formula, symmetry, case, theory, remark, calculated min. direct gap [eV], experimental value
GaAl5As6, Cm, -, GLLB-SC, -, 2.578, -
Cs2TlBiBr6, Fm-3m, -0.8% biaxial strain in the (001) plane, HSE06@PBE, -, 2.138, -
InAuS3, Cc, -, LDA, -, 1.471, -
P-copper tungsten sulfide, -, (001) plane strained biaxially by +1.5%, LDA (VWN), -, 1.596, -
InLi3H8N4, I-4, -, HSE06@PBE, -, 2.084, -
lutetium orthotantalate, P-4m2, -, PBE0@PBE, -, 5.706, -
cubic barium titanium oxide, Pm-3m, uniaxial [110] strain of +1%, PBE0, -, 3.869, "unstrained BaTiO3 (Pm-3m): band gap 3.41 eV (thermal gap from high-temperature equilibrium conductivity (above 600 C), conductivity minimum vs PO2)"
GeC7, P-43m, -, GW (G0W0 from PBEsol), -, 3.564, -
GaAl2PAs2, Cm, -, PBEsol, -, 1.490, -
Mg3ZnO4, Cmmm, -, HSE06, -, 5.003, -
GeSi7, Amm2, at a pressure of 3 GPa, HSE06@PBE, -, 1.152, -
SnGeBi4Te8, C2/m, -, LDA, -, 0.357, -
Hf2ZrTiO8, I-42m, (001) plane strained biaxially by +1%, PBE, -, 3.381, -
In3AlO6, R3, -, HSE06@PBE, -, 3.156, -
Ca2ZrTiO6, P4/mmm, -, HSE06, -, 3.563, -
MgZnSc4O8, F-43m, -, PBEsol, -, 3.537, -
Cs2ClBr, P4/mmm, (001) plane strained biaxially by -1.5%, GW (G0W0 from PBEsol), -, 7.240, -
GaBP2, P3m1, +1% biaxial strain in the (0001) plane, LDA, -, 0.948, -
WMo3Te8, Pmm2, -, HSE06@PBE, -, 1.243, -
rock-salt lead(II) telluride, -, -, SCAN, -, 0.829, "smallest direct gap 0.32 eV (rocksalt, 300 K)"
trilithium vanadate, Pmn21, -, r2SCANh, -, 5.365, "optical gap 3.87 eV (single crystal, UV-visible transmission edge)"
LiBi2NbO6, Pm, (010) plane strained biaxially by +1%, PBE, -, 2.773, -
zirconium(IV) sulfide, -, 2D slab, HSE06@PBE, -, 2.311, -
LiNbO3-type magnesium metastannate, -, -, PBE0@PBE, -, 4.840, -
Mg2PBr, P3m1, (0001) plane strained biaxially by -3.6%, GW (G0W0 from LDA), -, 2.566, -
wurtzite boron monophosphide, -, uniaxial [11-20] strain of +1.5%, GW (G0W0 from PBE), -, 3.417, "BP (F-43m): smallest direct gap 4.25 eV (film, photo- and electroreflectance)"
YScInN3, P3m1, -, GW (G0W0 from PBE), -, 2.884, -
Bi2InSbS6, -, 2D slab, PBEsol, -, 1.305, -
RbZnCO3F, P-6m2, -, HSE06@PBE, -, 2.760, -
lead zirconate titanate 50/50, Pmm2, -, HSE06, doubtful: the cell's symmetry or starting geometry may have kept it from a lower structure, 3.619, -
InGaN2, P3m1, uniaxial [11-20] strain of -0.5%, LAK, -, 1.004, "In0.5Ga0.5N (alloy, wurtzite, P63mc): band gap 1.75 eV (film, 295 K, optical absorption)"
WMo3S6Se2, Pm, uniaxial [010] strain of +1%, PBE0@PBE, -, 2.579, -